Computed values

tungsten(IV) sulfide, 2D sheet, +2% uniaxial strain in its plane, at right angles to a shortest lattice vector, other dimensions held by GGA-PBE (remark: without LO-TO splitting) => top zone-centre optical mode 423 cm^-1
Pb4SnS3Se2 (I4mm) by PET-OMat-S (machine-learned potential) (remark: without LO-TO splitting) => top zone-centre optical mode 200 cm^-1
cubic lead hafnium oxide (Pm-3m) by PBE+rVV10L (remark: without LO-TO splitting) => top zone-centre optical mode 562 cm^-1
tungsten monocarbide (Fm-3m) by rev-vdW-DF2 (remark: without LO-TO splitting) => top zone-centre optical mode 406 cm^-1
MgGaAlSe4 (I-4), at 4 GPa by GGA-PBEsol (remark: without LO-TO splitting) => top zone-centre optical mode 395 cm^-1
Mg3Co5O8 (P3m1) by rigid-ion Morse (force field) (remark: not the ground state; without LO-TO splitting) => top zone-centre optical mode 668 cm^-1
CoAgGe2 (Pmn21) by PET-OMat-S (machine-learned potential) (remark: without LO-TO splitting) => top zone-centre optical mode 295 cm^-1
RbAu3Se2 (P-3m1), +2.4% biaxial strain in the (0001) plane by GGA-PBEsol (remark: without LO-TO splitting) => top zone-centre optical mode 245 cm^-1
HfMo2N3 (Cm) by PET-MAD-S 1.6 (machine-learned potential) (remark: without LO-TO splitting) => top zone-centre optical mode 566 cm^-1
MgBa2TeO6 (Fm-3m) by MACE-MPA-0 (machine-learned potential) (remark: without LO-TO splitting) => top zone-centre optical mode 664 cm^-1 [experiment: highest zone-centre phonon 724 cm⁻¹ (powder, Raman)]
ordered SnS0.5Se0.5 (P4/mmm), +0.8% uniaxial strain along [100] by r²SCAN (remark: without LO-TO splitting) => top zone-centre optical mode 95 cm^-1
ordered Sn0.375Si0.625 (P-43m), -2.4% uniaxial strain along [111] by MACE-MPA-0 (machine-learned potential) (remark: without LO-TO splitting) => top zone-centre optical mode 379 cm^-1
RhCu (Pm-3m) by PET-OMat-S (machine-learned potential) (remark: without LO-TO splitting) => top zone-centre optical mode 232 cm^-1
indium mononitride, +2% biaxial strain in the (0001) plane by PBE+D3 (remark: without LO-TO splitting) => top zone-centre optical mode 525 cm^-1 [experiment: InN (F-43m): highest zone-centre phonon 457 cm⁻¹ (film, Raman scattering)]
MoZrN2 (P-6m2) by GGA-PBEsol (remark: without LO-TO splitting) => top zone-centre optical mode 553 cm^-1
B2NAs (P3m1) by GFN1-xTB (tight binding) (remark: without LO-TO splitting) => top zone-centre optical mode 906 cm^-1
PTaO4 (Cmmm), +2% uniaxial strain along [010] by PET-OMAD-S (machine-learned potential) (remark: without LO-TO splitting) => top zone-centre optical mode 741 cm^-1
SrCaHf2O6 (I-42m) by SevenNet-l3i5 (machine-learned potential) (remark: without LO-TO splitting) => top zone-centre optical mode 805 cm^-1
Li2HfF6 (P-31m) by GGA-PBEsol (remark: without LO-TO splitting) => top zone-centre optical mode 591 cm^-1
1T-tantalum(IV) selenide by r2SCAN+rVV10 (remark: without LO-TO splitting) => top zone-centre optical mode 267 cm^-1
CuBi (P63/mmc), +3.6% uniaxial strain along [1-100] by GGA-PBEsol (remark: without LO-TO splitting) => top zone-centre optical mode 207 cm^-1
ordered Hf0.5Zr0.5N (P4/mmm), at 3 GPa by SevenNet-0 (machine-learned potential) (remark: without LO-TO splitting) => top zone-centre optical mode 378 cm^-1
Au2ScGaSe4 (P-3m1) by r2SCAN+D3(BJ) (remark: without LO-TO splitting) => top zone-centre optical mode 321 cm^-1
LiScCoH5 (P4/nmm), +3% biaxial strain in the (001) plane, other dimensions held by PET-OMat-S (machine-learned potential) (remark: without LO-TO splitting) => top zone-centre optical mode 1736 cm^-1